Computed values

We ran GGA-PBEsol on YCoH$_6$ (R$\bar{3}$m, no. 166) and found that its lowest zone-centre optic mode frequency (negative when imaginary) is 92.72 cm⁻¹, its average high-frequency dielectric constant is 9.191, its long-wavelength index of refraction (isotropic average) is 3.032 and its birefringence Δn (n$_e$ − n$_o$) is 0.124.
When palladinite (PdO) (+3% uniaxial strain along [001]) is calculated with r²SCAN, the cell volume per atom is 12.6 Å^3/atom. Measurements on unstrained PdO (P42/mmc) find a volume of 12.23 Å³/atom (diffraction).
We ran r²SCAN on Ba$_4$Y$_3$LuO$_{10}$ (Cm, no. 8) (-3% biaxial strain in the (010) plane) and found that its lowest zone-centre optic mode frequency (negative when imaginary) is 65.59 cm⁻¹, its average high-frequency dielectric constant is 3.766 and its long-wavelength index of refraction (isotropic average) is 1.940.
We ran HSE on CsCl-type AuMg (+2.25% biaxial strain in the (001) plane) (remark: doubtful: the k-mesh, or the interpolation on it, may be too coarse) and found that its strain energy per atom is 7.254 meV/atom and its mean in-plane stress σ$_∥$ (positive = tensile) is 3.060 GPa.
We ran evGW0@r²SCAN on MgBi$_4$O$_8$ (P$\bar{1}$, no. 2) (+1% biaxial strain in the (001) plane) and found that its calculated E$_{gap}$ is 2.25 eV.
When Mo$_3$S$_3$Se$_2$Te (P3m1, no. 156) is calculated with rVV10, the cell volume per atom is 20.6 Å^3/atom.
When GeSi$_5$ (Imm2, no. 44) is calculated with GGA-PBEsol (remark: without LO-TO splitting), the ω$_{max}$(Γ) is 499 cm⁻¹.
We ran r²SCAN on CaPt$_2$Ge$_2$ (I4/mmm, no. 139) and found that its ρλ along the c-axis is 13.47 10⁻¹⁶ Ω m².
When Sc3AlN (P63/mmc) is calculated with GGA-PBEsol, the bulk modulus B is 87 GPa.
When LiMgTeI (R3m, no. 160) is calculated with r²SCAN, the enthalpy of formation is -1.26 eV per atom.
We ran r²SCAN on Pd$_4$InGa$_3$Sn$_4$ (P$\bar{4}$3m, no. 215) and found that its cell volume per atom is 20.5 Å^3/atom.
We ran TASK on columbite-type SnO$_2$ (+3.6% shear strain between [010] and [100]) and found that its calculated direct band gap is 3.010 eV. As measured, SnO2 (Pbcn) has a band gap of 3.74 eV (film, optical transmission).